Formula & Symmetry & System & experiment & Functional & Result \\
\hline
K2PdF4 & I4/mmm, No. 139 & - & - & PBEsol & density of states within about 0.2 eV of the Fermi level 0.221 states/eV per atom \\
Ce2TiO6 & P-3m1, No. 164 & - & - & SevenNet-l3i5 (machine-learned potential) & formation energy -3.2 eV per atom \\
Sr2FeTaO6 & P4/mmm, No. 123 & - & - & PBEsol & density 6.849 g/cm³; mean distance to the nearest neighbour 2.094 Å; lattice constant a 3.927 Å; lattice constant c 7.986 Å; mean distance from the Fe site to its 5 nearest neighbours 1.978 Å \\
Ni2GeNb & Pmmn, No. 59 & - & - & MACE-MPA-0 (machine-learned potential) & lowest optical phonon at the zone centre (negative if imaginary) 71.19 cm⁻¹ \\
RbLaS2 & R-3m, No. 166 & - & RbLaS2 (R-3m): band gap 3.84 eV (doped, band edge in photoluminescence excitation) & HSE06@PBE & calculated band gap 3.5 eV \\
ZrMg2 & Fd-3m & - & - & PBEsol & density of states within about 0.2 eV of the Fermi level 1.709 states/eV per atom \\
LuPt2Si2 & I4/mmm & - & - & MACE-MPA-0 (machine-learned potential) & formation energy -1.0 eV per atom \\
InGa2AlO6 & R3, No. 146 & (0001) plane strained biaxially by +1% & - & PBE & lattice constant a 5.195 Å; lattice constant c 13.56 Å; density 5.932 g/cm³; mean distance to the nearest neighbour 1.964 Å; shortest distance from O to its first shell of neighbours 1.923 Å; longest distance from O to its first shell of neighbours 2.301 Å \\